{"formula": "RbAuBr3Cl", "sg": "Pc", "xc": "HSE06 hybrid DFT", "calculated least direct gap [eV]": 2.55}
{"formula": "TiCrAlC", "sg": "P-6m2", "xc": "r2SCAN meta-GGA", "volume [Å³ per atom]": 12.6}
{"formula": "CsSrI₃ (cesium strontium iodide)", "sg": "Cmcm, #63", "xc": "vdW-DF3-opt2", "formation energy [eV per atom]": -1.71}
{"formula": "RaFe4S7", "sg": "P1", "xc": "r2SCAN meta-GGA", "largest atomic moment [μB]": 3.41, "magnetisation [T]": 0.00, "lead of parallel spins over the best other order [meV per magnetic atom]": -476}
{"formula": "LuTaO₄ (lutetium orthotantalate)", "sg": "P2₁/c, #14", "xc": "r2SCAN meta-GGA", "calculated least direct gap [eV]": 4.08}
{"formula": "C₃K₂O₇", "sg": "P1, #1", "xc": "r2SCAN meta-GGA", "net magnetic moment [μB per atom]": 0.00}
{"formula": "Mn3Ge2As", "sg": "Cmcm", "xc": "r2SCAN meta-GGA", "net magnetic moment [μB per atom]": 1.61}
{"formula": "CoCsO₂", "sg": "F4̄3m, #216", "xc": "r2SCAN+U", "calculated band gap [eV]": 1.15}
{"formula": "Cl₂O₁₁Te₄Zr₂", "sg": "P1̄, #2", "xc": "r2SCAN+rVV10", "net magnetic moment [μB per atom]": 0.00}
{"formula": "ScNi2Si5", "sg": "Cmmm", "xc": "GGA-PBE", "density [g/cm³]": 4.32, "energy above competing phases [meV/atom]": 69, "cohesive energy [eV/atom]": 5.01, "states at Fermi level [per eV per atom]": 0.28}
{"formula": "AsClHg₃S₄", "sg": "P6₃mc, #186", "xc": "r2SCAN+D4", "calculated band gap [eV]": 1.70, "measured": "band gap = 2.41 eV (optical absorption)"}
{"formula": "Mn₂O₄Pb", "sg": "Ama2, #40", "xc": "r2SCAN+U", "formation energy [eV per atom]": -1.76}
{"formula": "LiLuO₂", "sg": "I4₁/amd, #141", "xc": "r2SCAN meta-GGA", "density [g/cm³]": 7.45, "energy above competing phases [meV/atom]": 8, "cohesive energy [eV/atom]": 6.03}
{"formula": "C₄NiOsY₂", "sg": "Pmm2, #25", "xc": "r2SCAN meta-GGA", "formation energy [eV per atom]": -0.30}
{"formula": "Cl₄CuGa", "sg": "P4̄2c, #112", "xc": "HSE06 hybrid DFT", "calculated band gap [eV]": 3.81}
{"formula": "ScPtGa", "sg": "Pnma", "xc": "GGA-PBE", "formation energy [eV per atom]": -1.06}
{"formula": "CrCl₂ (chromous chloride)", "sg": "Immm, #71", "xc": "r2SCAN+U+rVV10", "volume [Å³ per atom]": 24.3, "measured": "CrCl2 (Pnnm): volume = 23.00 Å³/atom (diffraction)"}
{"formula": "LiTi2Cl6", "sg": "R3", "xc": "r2SCAN+U+rVV10", "formation energy [eV per atom]": -1.92}
{"formula": "Cs2FeO(PO4)", "sg": "Cc", "xc": "HSE06 hybrid DFT", "band gap by HSE06 [eV]": 4.20}
{"formula": "CuSiO₃ (copper(II) metasilicate)", "sg": "Pmma, #51", "xc": "vdW-DF3-opt2", "calculated least direct gap [eV]": 1.07, "measured": "CuSiO3 (dehydrated dioptase, R-3): band gap = 3.52 eV (powder, 300 K, UV-VIS reflectance)"}
{"formula": "YNiAl", "sg": "P-62m", "xc": "r2SCAN meta-GGA", "shear modulus [GPa]": 37.7, "Young's modulus [GPa]": 100}
{"formula": "Br₄In₂Zn", "sg": "P4₂/mcm, #132", "xc": "DD-r2SCANH with spin-orbit coupling", "excess of the least direct gap over the band gap by DD-r2SCANH [eV]": 0.38}
{"formula": "CrMgO₂", "sg": "Pmna, #53", "xc": "r2SCAN+U", "net magnetic moment [μB per atom]": 0.00}
{"formula": "NaBiO2", "sg": "Cc", "xc": "HSE06+D3", "formation energy [eV per atom]": -1.37}